{"compound": "PdSeS", "space_group": "P212121, #19", "method": "QSGW", "minimum direct band gap (QSGW) [eV]": 1.37, "observed": "PdSeS (alloy, Pbca): band gap = 0.65 eV"}